DFT-r2SCAN run on LiZn5Sn5VN12 (space group #7) finished: total magnetic moment per atom = 0.00 Bohr magnetons per atom
Boltzmann equation in PET-OMat, on a structure that the potential relaxed and DFT didn't run on Gd2Si2O7 (space group #14), temperature: 300 finished: average lattice thermal conductivity at 300 K from the Boltzmann transport equation with a machine-learned potential = 4.04 W/mK, κL along the highest-κL direction (BTE, MLIP, 300 K) = 4.97 W/mK, lattice thermal conductivity along the least conductive direction at 300 K (BTE, machine-learned potential) = 3.32 W/mK, ratio of largest to smallest principal lattice thermal conductivity at 300 K from the phonon Boltzmann equation with a machine-learnt potential = 1.50, average isotopically pure lattice thermal conductivity at 300 K (BTE, machine-learning potential) = 4.07 W/mK, mean ratio of phonon linewidth to phonon frequency at 300 K from the Boltzmann equation with MLIP force constants = 2.16 %
r2SCAN+rVV10 run on Sb2Se2S (space group #62), temperature: 300 finished: lattice contribution to the thermal conductivity at 300 K, maximized over direction (Boltzmann equation, r2SCAN functional) = 2.26 W/mK, isotope-pure κph at T = 300 K, averaged over directions (BTE, r2SCAN) = 1.16 W/mK, r2SCAN BTE 4ph share of heat-carrying phonon scattering at T = 300 K = 12.2 %, phonon mean free path at 50% cumulative lattice thermal conductivity at 300 K (BTE, r2SCAN) = 12.6 nm
DFT-r2SCAN run on ZrI2 (space group #194) finished: density = 5.88 g/cc, energy above the lowest-energy combination of other phases = 33 meV atom⁻¹, cohesive energy = 3.74 eV/atom
r2SCAN+rVV10 run on LiGaTe2 (space group #164) finished: calculated band gap Eg = 0.00 eV [measured: LiGaTe2 (I-42d): band gap = 2.41 eV]
r2SCAN+U run on CsRb3Ba4Fe2Nb6O24 (space group #160) finished: total magnetic moment per atom = 0.00 Bohr magnetons per atom
DFT-r2SCAN run on Pr3Tm (space group #221) finished: volume = 34.7 Å³/atom
DFT-r2SCAN run on TiRu3O8 (space group Immm) finished: intermediate principal plasma energy normalized to the largest = 0.70, solar absorptance of a flat surface = 63 %, T_vis (daylight, 10 nm thick film) = 54 %, plasmonic quality factor −ε1/ε2 at 633 nm = 0.00, optical reflectivity at a wavelength of 633 nm = 27 %, polarization contrast in reflectance at 633 nm = 22 points
r2SCAN+U run on CaV2O6 (space group #12) (remark: without LO-TO splitting) finished: highest-frequency Γ mode without LO–TO splitting = 1001 cm^-1 [measured: highest zone-centre phonon = 958 cm⁻¹ (powder, Raman spectroscopy)]
DFT-r2SCAN run on RbTe2O6 (space group C2/m) finished: shear modulus of elasticity = 64 GPa, E-modulus = 156 GPa
DFT-r2SCAN run on Nb6RhAl (100) surface (space group #200) finished: E_surf = 2.44 J m-2
r2SCAN+U run on Li7V2O6F3 (space group #63) finished: density = 2.86 g/cc, energy above the lowest-energy combination of other phases = 34 meV atom⁻¹
DFT-r2SCAN run on NaCdBS3 (space group #9) finished: total magnetic moment per atom = 0.00 Bohr magnetons per atom
r2SCAN+U run on Na2PbNiO4 (space group C2/c) finished: total magnetic moment per atom = 0.00 Bohr magnetons per atom
r2SCAN+rVV10 run on Sn3Ge4Si (space group I-42m) finished: density = 5.32 g/cc, energy above the lowest-energy combination of other phases = 41 meV atom⁻¹, cohesive energy = 3.89 eV/atom
DFT-r2SCAN run on Na2ZnSn4Ge (111) surface (space group #9) (remark: may be polar) finished: E_surf = 0.56 J m-2